DFT results

GaInTe<sub>2</sub> in P-6m2, #187 by SevenNet-0+D3(BJ) (machine-learned potential) -> compression modulus 25 GPa
O1-nickel(IV) oxide in P-3m1, #164, biaxially strained by +0.75% in the (0001) plane by LDA -> calculated band gap 0.46 eV
ditantalum pentoxide in Cmmm, #65, biaxially strained by +0.5% in the (001) plane by GGA-PBEsol -> reciprocal of the direction-averaged inverse hole effective mass 2.178 m_e, ΔE vs. the undeformed cell 1.095 meV atom⁻¹, mean in-plane normal stress in the tension-positive convention 2.898 GPa
magnesium tin nitride in P-4m2, #115 by PET-OMat-S (machine-learned potential) -> average volume per atom 14.3 Å^3/atom
FeCoSeTe in Pmm2 by RPBE -> electronic DOS in a window of about ±0.2 eV centered on the Fermi energy 0.524 states/eV per atom, average v<sub>F</sub> 3.308 10⁵ m/s
WO3 in P-421m by GGA-PBE (remark: doubtful: it includes the strain energy of another functional's geometry) -> formation energy from the elements -2.15 eV per atom; vs experiment: WO3 (monoclinic, P21/c): formation enthalpy -842.7 kJ/mol (298 K)
C<sub>3</sub>Mo<sub>2</sub>N<sub>4</sub>Ti<sub>5</sub> in Cm, #8, biaxially strained by +3% in the (001) plane by GGA-PBE -> electronic DOS in a window of about ±0.4 eV centered on the Fermi energy 0.439 states/eV per atom
O<sub>4</sub>SiSn in Cc, #9, ε_[010] = +1.2%, uniaxial by MACE-MPA-0+D3(BJ) (machine-learned potential) -> average volume per atom 16.4 Å^3/atom
alpha-bismuth iron oxide, under 2.5 GPa pressure by GGA-PBE -> average volume per atom 12.5 Å^3/atom; vs experiment: BiFeO3 (R3c) at ambient pressure: volume 12.48 Å³/atom (diffraction)
Al<sub>2</sub>GaN<sub>3</sub> in Cm, #8, Cm atomic arrangement with 39% mixed pairs by PET-OMAD-S (machine-learned potential) -> formation energy from the elements -1.20 eV per atom
PtRb<sub>2</sub>S<sub>2</sub> in Immm, #71, biaxially strained by +1.5% in the (001) plane by GGA-PBE -> average volume per atom 27.9 Å^3/atom; vs experiment: unstrained PtRb2S2 (Immm): volume 26.33 Å³/atom (diffraction)
HfO<sub>6</sub>SiZn<sub>2</sub> in P2<sub>1</sub>/c, #14 by r²SCAN -> average distance from the Hf site to its 6 nearest neighbors 2.068 Å